Compound; Symmetry; Case; Functional; Result; expt.
Ir2GaO6; Cmmm; -; r2SCAN; bulk modulus 257 GPa; -
ZrGeSi; Cmcm; (130)-oriented surface; r2SCAN; work function 4.17 eV; -
Zn3Sr4Si20; Pm-3n; (110)-oriented surface; r2SCAN; surface energy 1.00 J m⁻²; -
alpha-PbO2-type GeO2; Pbcn; start: r²SCAN; GW (G0W0@r2SCAN); calculated bandgap energy 4.84 eV; GeO2 (rutile, P42/mnm): band gap 4.68 eV (10 K, optical absorption)
CuPdFe2; P4mm; -; r2SCAN; formation energy from the elements -0.02 eV/atom; -
Bi6GdGe5SbTe14; Cm; -; HSE06; calculated bandgap energy 1.20 eV; -
TaSi2AsP3; Pnma; -; r2SCAN; calculated bandgap energy 0.00 eV; -
La4N2S3; Pnnm; -; r2SCAN; volume 23.9 Å3/atom; -
alpha-MoNa2O4; -; -; r2SCAN+U+rVV10; "shear modulus 35 GPa; E-modulus 90 GPa"; -
Hf2ON2H2; R-3m; (0001)-oriented surface; r2SCAN+D4; work function 1.78 eV; -
Tc2Mo2NbTaTi; Pnma; -; r2SCAN; "ρ 10.64 g cm⁻³; E_compound − E_competing phases -13 meV per atom; atomization energy per atom 6.52 eV/atom; electronic density of states at the Fermi level N(EF) 0.31 per eV per atom"; -
Ir9La4Si2; P-3m1; -; r2SCAN+rVV10; bulk modulus 195 GPa; -